zirconium oxide (Zr3O) (P321) by PBEsol -> mean atomic volume 17.5 A^3/atom [observed: Zr3O (R-3c): volume = 17.83 Å³/atom (diffraction)]
TaSc15Bi12Ca16S20 (R3m) by r2SCAN+rVV10 (remark: the magnetic order is undecided) -> magnetization M 0.03 Bohr magnetons per atom
palladium gold tantalum nitride (PdAu9Ta12N10) (Pmm2) by r2SCAN -> mass per unit volume 16.42 g cm⁻³, decomposition energy ΔEd (compound minus competing phases) 46 meV atom⁻¹, E_coh per atom 6.38 eV/atom, density of states at the Fermi level 0.13 per eV per atom
Ta-Rh-Pt compound TaRh2Pt (P4/mmm), (111) surface plane by r2SCAN -> vacuum work function 5.22 eV
Na2BH4Br (I4_1/a) by r2SCAN+rVV10 -> K0 24 GPa
yttrium copper telluride (Y4CuTe4) (P-43m) by r2SCAN+rVV10 -> magnetization M 0.00 Bohr magnetons per atom
scandium nickel germanide (Sc2NiGe6) (Cmmm), (170) surface plane, nonmagnetic calculation by r2SCAN -> surface energy σ 1.17 J/m²
ZnCd2Se2S (Cmc2_1) by HSE06+D3 -> calculated energy gap 2.09 eV
NpB2C (R-3m) by r2SCAN -> mean atomic volume 11.4 A^3/atom
magnesium palladium hafnium bromide (Mg6Pd5HfBr36) (P321) by r2SCAN -> mean atomic volume 29.4 A^3/atom
monoclinic TiBa2O4 by r2SCAN -> K0 70 GPa
zirconium gallium telluride (Zr2Ga5Te2) (I4/mmm) by r2SCAN+rVV10 -> mass per unit volume 7.10 g cm⁻³, decomposition energy ΔEd (compound minus competing phases) 56 meV atom⁻¹, E_coh per atom 4.12 eV/atom, density of states at the Fermi level 0.23 per eV per atom
CoZr4(AsO4)6 (R-3), gap: HSE06, wavelength: 589, thickness: 500 by r2SCAN+U with independent particles and HSE06's gap, at long wavelengths -> static refractive index in the independent-particle approximation 1.73, IPA birefringence Δn(0) in the static limit 0.002
Ga4CuAs3Te2 (I-4m2) by HSE06 with spin-orbit coupling -> calculated energy gap 0.78 eV
Sn4AlCu3Ir2Hf5 (P1) by r2SCAN -> K0 133 GPa
Sc-Ag-Zn compound Sc2AgZn (Fm-3m) by r2SCAN -> mass per unit volume 5.67 g cm⁻³, decomposition energy ΔEd (compound minus competing phases) 13 meV atom⁻¹, E_coh per atom 3.42 eV/atom, density of states at the Fermi level 0.71 per eV per atom